{"formula": "InGa2AlSb4", "sg": "Pmm2", "case": "at 6 GPa", "xc": "PBEsol", "volume per atom [Å3/atom]": 27.4}
{"formula": "Eu2FeAl8", "sg": "P4/mmm", "xc": "PBE+U", "a [Å]": 4.302, "lattice parameter c [Å]": 11.42}
{"formula": "NiFe", "sg": "C2/m", "xc": "PBE", "formation enthalpy [eV/atom]": -0.01}
{"formula": "ZrSSe", "case": "nanosheet, ε_biax = +3% in plane", "xc": "optB88-vdW", "remark": "doubtful", "E_vac − E_VBM [eV]": 6.27}
{"formula": "ordered GaSe0.5S0.5", "sg": "P3m1", "xc": "r2SCAN+D3(BJ)", "density ρ [g/cm3]": 4.527, "mean nearest-neighbour (NN) spacing [Å]": 2.391, "a [Å]": 3.665, "lattice parameter c [Å]": 31.59, "average distance from the Ga site to its 4 nearest neighbors [Å]": 2.402}
{"formula": "TaWTe4", "case": "nanosheet, ε_biax = +2% in plane", "xc": "revPBE", "work function [eV]": 4.66}
{"formula": "c-BN", "case": "-1.5% strain applied along the [111] axis", "xc": "GFN1-xTB (tight binding)", "volume per atom [Å3/atom]": 5.8, "observed": "unstrained BN (F-43m): volume = 5.91 Å³/atom (diffraction)"}
{"formula": "CaMnO3", "sg": "I4/mcm", "xc": "PBE", "formation enthalpy [eV/atom]": -2.30, "observed": "CaMnO3 (Pnma): formation enthalpy = -1238 kJ/mol (powder)"}